Simulation summary

| Compound | Symmetry | Case | Functional | Remark | Result | measured |
|---|---|---|---|---|---|---|
| InHg2LiS4 | I-4, tetragonal | - | AM05 | - | directionally averaged hole effective mass (harmonic mean) 0.378 m_e | - |
| Ga2Hf | P6/mmm, hexagonal | - | SevenNet-0 (machine-learned potential) | doubtful: it relaxed to a cell whose proportions differ from the given one's by over 8% | atomic volume 17.7 Å³ per atom | Ga2Hf (I41/amd): volume 17.36 Å³/atom (diffraction) |
| Pd4Ni3Mo | P-4m2, tetragonal | - | HISS | - | calculated electronic band gap 0.00 eV | - |
| V2CGe MAX phase | - | - | optB88-vdW | - | density of electronic states g(E) within roughly 0.4 eV on either side of the Fermi level 0.672 states/eV per atom | - |
| NiCoIr2Sc4 | R-3m, rhombohedral | 2 + 2 superlattice | DFT-PBEsol | - | atomic volume 15.6 Å³ per atom | - |
| 4H-tin(IV) selenide | - | - | PBEsol+D3(BJ) | doubtful: it relaxed to a cell whose proportions differ from the given one's by over 8% | atomic volume 23.7 Å³ per atom | SnSe2 (P-3m1): volume 25.73 Å³/atom (diffraction) |
| ordered InBr0.5Cl0.5 | Pmmn, orthorhombic | 2 + 2 superlattice | DFT-PBEsol | - | mass per unit volume 4.393 g/cm^3; average nearest-neighbor distance 3.141 angstrom; unit-cell parameter a 4.510 angstrom; lattice parameter b 6.415 angstrom; c-axis length 9.015 angstrom; Br–neighbour distance averaged over the 6 closest atoms 3.238 angstrom | - |
| ordered InSe0.5S0.5 | P4/mmm, tetragonal | 1 + 1 superlattice | DFT-PBEsol | - | Debye temperature derived from elastic moduli 216.3 K | - |
| WCrB8 | Pmn2_1, orthorhombic | 2 + 2 superlattice | hybrid DFT (HSE06) | - | density of electronic states g(E) within roughly 0.4 eV on either side of the Fermi level 0.084 states/eV per atom | - |
| zinc blende ZnS | F-43m, cubic | - | hybrid DFT (HSE06) | - | me* 0.20 m_e | electron mass 0.34 m_e (zincblende, average mass at zone centre) |
| ordered Hf0.5Zr0.5NiAuSi2 | P-4m2, tetragonal | 1 + 1 superlattice | DFT (r2SCAN) | - | ΔEf -0.49 eV per atom | - |
| Al2YLaO6 | P4/mmm, tetragonal | 1 + 1 superlattice | GW (G0W0@HSE06) | - | 50th-percentile optical transition energy 11.23 eV | - |